{"compound": "zinc-blende boron phosphide", "space_group": "F-43m, cubic", "system": "under uniaxial strain of +2.4% in the [001] direction", "method": "PBEsol", "hole effective mass (harmonic mean over directions) [m₀]": 0.273, "modulus of rigidity (Hill average) [GPa]": 159.4, "Young's modulus (Voigt–Reuss–Hill average) [GPa]": 358.9, "E_strained − E_unstrained [meV/atom]": 6.492, "stress along the uniaxial loading direction (positive for tension) [GPa]": 7.598, "experiment": "unstrained BP (F-43m): shear modulus = 157 GPa (polycrystal, derived from nanoindentation modulus and X-ray bulk modulus), Young's modulus = 324 GPa"}
{"compound": "AlGa2P2Sb", "space_group": "I-4m2, tetragonal", "system": "lattice fixed to that of Ga2AlP2As", "method": "LDA", "hole effective mass (harmonic mean over directions) [m₀]": 0.200}
{"compound": "Al4P3As", "space_group": "P-4m2, tetragonal", "method": "PBEsol", "hole effective mass (harmonic mean over directions) [m₀]": 0.330, "modulus of rigidity (Hill average) [GPa]": 44.15, "Young's modulus (Voigt–Reuss–Hill average) [GPa]": 112.5, "elastic modulus C11 [GPa]": 151.1, "elastic modulus C12 [GPa]": 35.44}
{"compound": "2H-silicon carbide", "space_group": "P63mc, hexagonal", "system": "+2.25% shear deformation between [0001] and [11-20]", "method": "PBEsol", "hole effective mass (harmonic mean over directions) [m₀]": 0.683, "E_strained − E_unstrained [meV/atom]": 2.446, "shearing stress (τ) [GPa]": 3.385, "experiment": "unstrained SiC (6H, P63mc): hole mass = 1 m_e"}
{"compound": "zinc-blende gallium phosphide", "method": "PBEsol", "hole effective mass (harmonic mean over directions) [m₀]": 0.205, "modulus of rigidity (Hill average) [GPa]": 52.70, "Young's modulus (Voigt–Reuss–Hill average) [GPa]": 130.9, "elastic modulus C11 [GPa]": 134.1, "elastic modulus C12 [GPa]": 59.89, "experiment": "hole mass = 0.67 m_e (sphalerite), shear modulus = 56.5 GPa, Young's modulus = 140 GPa, C11 = 141.2 GPa (cubic ZnS structure), C12 = 62 GPa (zincblende, 300 K)"}
{"compound": "γ-copper(I) bromide", "space_group": "F-43m, cubic", "method": "PBEsol", "hole effective mass (harmonic mean over directions) [m₀]": 0.358, "modulus of rigidity (Hill average) [GPa]": 12.09, "Young's modulus (Voigt–Reuss–Hill average) [GPa]": 33.81, "elastic modulus C11 [GPa]": 64.35, "elastic modulus C12 [GPa]": 51.11, "experiment": "hole mass = 1.4 m_e (weighted average), C11 = 43.5 GPa, C12 = 34.9 GPa"}
{"compound": "AlScN2", "space_group": "P4/mmm, tetragonal", "system": "under uniaxial strain of +2.4% in the [110] direction", "method": "PBE", "hole effective mass (harmonic mean over directions) [m₀]": 0.298, "E_strained − E_unstrained [meV/atom]": 5.237, "stress along the uniaxial loading direction (positive for tension) [GPa]": 6.778}
{"compound": "AlBAs2", "space_group": "P-4m2", "method": "PBE", "hole effective mass (harmonic mean over directions) [m₀]": 0.211}
{"compound": "Ga3InP4", "space_group": "I-42m, tetragonal", "system": "lattice fixed to that of InGa3As4", "method": "PBEsol", "hole effective mass (harmonic mean over directions) [m₀]": 0.106}
{"compound": "BN (boron nitride)", "space_group": "P-6m2, hexagonal", "method": "LDA", "remark": "doubtful", "hole effective mass (harmonic mean over directions) [m₀]": 0.879}
{"compound": "zinc-blende aluminum phosphide", "method": "SCAN", "hole effective mass (harmonic mean over directions) [m₀]": 0.364}
{"compound": "sphalerite-type cadmium telluride", "method": "PBE", "hole effective mass (harmonic mean over directions) [m₀]": 0.139, "experiment": "hole mass = 0.72 mₑ (of the heavy hole)"}
{"compound": "Al2PAs", "space_group": "P-4m2", "system": "-1% biaxial strain in the (001) plane", "method": "WC", "hole effective mass (harmonic mean over directions) [m₀]": 0.284}
{"compound": "rock-salt strontium telluride", "space_group": "Fm-3m, cubic", "method": "PBE", "hole effective mass (harmonic mean over directions) [m₀]": 0.352}
{"compound": "Al2GaP2As", "space_group": "P3m1, trigonal", "method": "GLLB-SC", "hole effective mass (harmonic mean over directions) [m₀]": 0.320}
{"compound": "AlGaP2", "space_group": "P-4m2, tetragonal", "method": "AM05", "hole effective mass (harmonic mean over directions) [m₀]": 0.270}
{"compound": "villiaumite (sodium fluoride)", "system": "under uniaxial strain of -2% in the [110] direction", "method": "PBE", "hole effective mass (harmonic mean over directions) [m₀]": 2.447, "E_strained − E_unstrained [meV/atom]": 1.119, "stress along the uniaxial loading direction (positive for tension) [GPa]": -1.458}
{"compound": "HfSiC2", "space_group": "P3m1, trigonal", "method": "PBE", "hole effective mass (harmonic mean over directions) [m₀]": 0.912}
{"compound": "PdLi2O2", "space_group": "Immm, orthorhombic", "system": "-2.25% [010] uniaxial strain, lateral dimensions fixed", "method": "LAK", "remark": "doubtful", "hole effective mass (harmonic mean over directions) [m₀]": 1.542}
{"compound": "Al2GaP3", "space_group": "I-4m2, tetragonal", "system": "+1.6% [001] uniaxial strain, lateral dimensions fixed", "method": "LDA", "hole effective mass (harmonic mean over directions) [m₀]": 0.299, "E_strained − E_unstrained [meV/atom]": 2.131, "stress along the uniaxial loading direction (positive for tension) [GPa]": 2.126}
{"compound": "BaO (barium oxide)", "space_group": "Fm-3m, cubic", "system": "lattice fixed to that of SrO", "method": "GLLB-SC", "hole effective mass (harmonic mean over directions) [m₀]": 0.833}
{"compound": "Pb3SrTe4", "space_group": "Pm-3m, cubic", "method": "PBEsol", "hole effective mass (harmonic mean over directions) [m₀]": 0.124, "modulus of rigidity (Hill average) [GPa]": 22.90, "Young's modulus (Voigt–Reuss–Hill average) [GPa]": 58.23, "maximum phonon frequency at Γ (simulation cell) [1/cm]": 143.1, "Poisson's ratio from the Hill-averaged bulk and shear moduli": 0.272, "aggregate compressional wave velocity VP [km s⁻¹]": 3.140}
{"compound": "MgGeN2", "space_group": "R-3m", "method": "PBEsol", "hole effective mass (harmonic mean over directions) [m₀]": 0.694, "modulus of rigidity (Hill average) [GPa]": 152.8, "Young's modulus (Voigt–Reuss–Hill average) [GPa]": 364.5, "elastic modulus C11 [GPa]": 454.1, "elastic modulus C12 [GPa]": 114.0}
{"compound": "LiPN2", "space_group": "I-42d, tetragonal", "system": "+2% [100] uniaxial strain, lateral dimensions fixed", "method": "PBE", "remark": "doubtful", "hole effective mass (harmonic mean over directions) [m₀]": 1.243}
{"compound": "InB2N3", "space_group": "P3m1", "method": "LDA", "hole effective mass (harmonic mean over directions) [m₀]": 0.571, "modulus of rigidity (Hill average) [GPa]": 122.0, "Young's modulus (Voigt–Reuss–Hill average) [GPa]": 313.7, "elastic modulus C11 [GPa]": 361.4, "elastic modulus C12 [GPa]": 168.1}
{"compound": "half-Heusler SnPdZr", "method": "PBEsol", "hole effective mass (harmonic mean over directions) [m₀]": 0.579}
{"compound": "rock-salt NaCl", "space_group": "Fm-3m", "method": "PBEsol", "hole effective mass (harmonic mean over directions) [m₀]": 1.240}
{"compound": "AlGa2InAs4", "space_group": "P-4m2, tetragonal", "method": "PBE+D4", "hole effective mass (harmonic mean over directions) [m₀]": 0.073}
{"compound": "K2PtBr4 (potassium tetrabromoplatinate(II))", "space_group": "P4/mmm, tetragonal", "system": "+1% (001) biaxial strain", "method": "LAK", "remark": "doubtful", "hole effective mass (harmonic mean over directions) [m₀]": 2.298}
{"compound": "InOF (indium oxyfluoride)", "space_group": "R-3m, rhombohedral", "method": "PBEsol", "remark": "doubtful", "hole effective mass (harmonic mean over directions) [m₀]": 3.273}
{"compound": "antifluorite Na2S", "space_group": "Fm-3m", "system": "at 2 GPa", "method": "GLLB-SC", "remark": "doubtful", "hole effective mass (harmonic mean over directions) [m₀]": 1.348}
{"compound": "AlSc2N3", "space_group": "I4/mmm, tetragonal", "system": "under uniaxial strain of +1.5% in the [001] direction", "method": "revPBE", "hole effective mass (harmonic mean over directions) [m₀]": 0.339, "E_strained − E_unstrained [meV/atom]": 1.934, "stress along the uniaxial loading direction (positive for tension) [GPa]": 3.846}